Calculated properties

monoclinic NaCuO2 (space group C2/m)
functional: DFT-HSE06
calculated band gap: 2.51 eV

monoclinic Ba3Si2As4 (space group C2/c)
functional: DFT-HSE06
calculated band gap: 1.35 eV

tetragonal ordered CuGa0.5Al0.5Se2 (space group I-4)
functional: DFT-HSE06
calculated band gap: 1.78 eV
measured: CuGa0.5Al0.5Se2 (alloy): band gap 2.21 eV (single crystal, 10 K, from A exciton series, wavelength-modulated reflectivity)

orthorhombic BiInTe (space group Pnma)
functional: HSE06 with spin-orbit coupling
calculated band gap: 0.35 eV

rhombohedral Sb2TeSe2 (space group R3m), start: HSE06
functional: G0W0@HSE06 with spin-orbit coupling
calculated band gap: 0.32 eV

monoclinic Pb2O3 (space group P2_1/c)
functional: an optimally tuned hybrid with spin-orbit coupling
calculated band gap: 2.07 eV

monoclinic YSb3Se6 (space group P2_1/m)
functional: DFT-HSE06
calculated band gap: 1.22 eV

NbS3-I (space group P-1)
functional: G0W0 with spin-orbit coupling
calculated band gap: 1.10 eV
measured: band gap 1.0 eV (photoconduction edge)

Ag2ZrTeO6 (space group C2/m)
functional: DFT-HSE06
calculated band gap: 3.38 eV

orthorhombic KCu2NbS4 (space group Ama2)
functional: r²SCANh
calculated band gap: 2.64 eV

monoclinic Ba3Sn4P6 (space group P2_1/m)
functional: DFT-r2SCAN
calculated band gap: 0.95 eV

orthorhombic MoMnB3 (space group Cmcm)
functional: DFT-r2SCAN
calculated band gap: 0.00 eV

cubic SiN2 (space group Pa-3)
functional: DFT-HSE06
calculated band gap: 6.73 eV

A15 Ti3Ir
functional: DFT-r2SCAN
calculated band gap: 0.00 eV
measured: band gap 0 eV (A15, a metal, no gap)

spinel Ni2GeO4
functional: r²SCAN+U
calculated band gap: 2.82 eV

kappa-Co3AlC (space group Pm-3m)
functional: DFT-r2SCAN
calculated band gap: 0.00 eV